DFT results

compound	space group	system	method	remark	computed bandgap energy [eV]	expt.
strontium trisulfide (SrS$_3$)	Aea2	-	HSE	-	2.13	-
GeSbO$_2$I	I4mm	-	HSE	-	2.04	-
platinum tetrafluoride (PtF$_4$)	Fdd2	-	r²SCAN	-	1.84	-
HfNb$_2$CN$_2$	Immm	-	GGA-PBEsol	-	0.00	-
MnSn$_4$	Im-3m	-	HSE	-	0.00	-
Hf$_2$SnTiO$_8$	Cmm2	-	HSE	-	4.04	-
Sr4HfPbO8	P2/m	+6.75% shear strain between [001] and [010]	GGA-PBEsol	-	1.84	-
NaBaSF	P4/nmm	-	DD-PBE0	-	5.31	-
Y$_3$Co$_2$Zn	P4/mmm	-	PBEsol+SOC	-	0.00	-
Sr2ThS4	Cmmm	-	DD-RSH-CAM+SOC	-	4.29	-
In3GaAs4	R3m	-	HLE17	-	0.00	In3GaAs4 (alloy, F-43m): band gap = 0.57 eV (13 K, photoluminescence)
Ba$_3$As$_2$Bi	P-62m	-	B1WC	-	0.77	-
lead(II) oxide (PbO)	Pnma	-3% biaxial strain in (100), no Poisson relaxation	r²SCANh	-	2.47	unstrained PbO (phase not stated): band gap = 2.8 eV
ordered Cd$_{0.8}$Hg$_{0.2}$Te	R3m	at 8 GPa	DD-RSH-CAM	-	1.67	Cd0.8Hg0.2Te (alloy, F-43m) at ambient pressure: band gap = 1.05 eV (300 K, optical transmission)
MgBi2HfO6	R3	+1.5% shear strain between [11-20] and [0001]	DD-RSH-CAM	doubtful: the k-points may have missed a band edge, or a crossing of bands	5.21	-
BaHBrCl	Pm	-0.5% biaxial strain in the (001) plane	sX-LDA	-	5.71	-